| compound | symmetry | case | functional | remark | mean atomic volume [Å³/atom] | measured |
|---|---|---|---|---|---|---|
| tetragonal Cu5Sn4 | I4/mmm, tetragonal | - | PBEsol | - | 17.3 | - |
| monoclinic TiNi3Si2 | C2/m, monoclinic | - | r²SCAN | - | 12.3 | - |
| C20H14S2 | P21/c | - | r²SCAN+D3(BJ) | - | 9.8 | volume = 10.11 Å³/atom (93 K, diffraction) |
| rhombohedral HgInPS | R3m, rhombohedral | - | PET-OMat-S (machine-learned potential) | - | 26.7 | - |
| TaPt | Pm-3m | - | HSE12 | - | 16.6 | - |
| rhombohedral Cd5Se4Te | R3m, rhombohedral | - | PBEsol | - | 29.4 | - |
| tetragonal Ta4N5 | I4/m, tetragonal | - | CHGNet 0.3.0 (machine-learned potential) | - | 11.4 | - |
| orthorhombic Fe5Pt4Ni | Pmmm, orthorhombic | under biaxial strain of +3.6% in the (001) plane | EAM (force field) | - | 13.0 | - |
| triclinic Cd4ZnHgS6 | P1, triclinic | - | Stillinger-Weber (force field) | - | 24.0 | - |
| Al5GaP5As | Pmm2 | - | PBEsol | - | 20.8 | - |
| cubic CrAl | Fd-3m, cubic | - | r²SCAN+rVV10 | - | 13.7 | - |
| tetragonal BaCdO2 | P4/nmm, tetragonal | - | r²SCAN | - | 17.9 | BaCdO2 (Pnma): volume = 16.86 Å³/atom (diffraction) |
| MgNbPt2 | P4/mmm | - | SCAN+rVV10 | - | 15.2 | - |
| monoclinic AgAu7CuSn2 | Cm, monoclinic | -2.25% strain applied along the [100] axis | HSE06 | - | 18.8 | - |
| orthorhombic TlF | Cmcm, orthorhombic | - | rev-vdW-DF2 | - | 22.7 | TlF (Pma2): volume = 20.52 Å³/atom (diffraction) |
| tetragonal Mg3Pt4Al | I4/mmm, tetragonal | - | PBEsol | - | 15.0 | - |
| orthorhombic Nb2Ru3IrCo2 | Pmm2, orthorhombic | at p = 5 GPa | PBEsol | - | 13.3 | - |
| trigonal Ni3In2 | P-3m1, trigonal | - | r²SCAN | - | 15.5 | - |
| orthorhombic Au2CuAgIn4Te8 | Amm2, orthorhombic | under biaxial strain of +2% in the (001) plane | N12 | - | 32.7 | - |
| orthorhombic Nb2MoO8 | Cmm2, orthorhombic | -1.2% strain applied along the [010] axis | PBEsol | - | 13.8 | - |
| rhombohedral CH6F6N3As | R-3m, rhombohedral | - | r²SCAN+D3(BJ) | - | 9.4 | - |
| monoclinic Mn2Ag2AsS6 | C2, monoclinic | - | r²SCAN | doubtful | 19.0 | - |
| monoclinic In2AlSb2As | Cm, monoclinic | - | r²SCAN | - | 30.8 | - |
| trigonal Pd3TeSSe4 | P3m1, trigonal | under biaxial strain of +1.5% in the (0001) plane | rev-vdW-DF2 | - | 20.4 | - |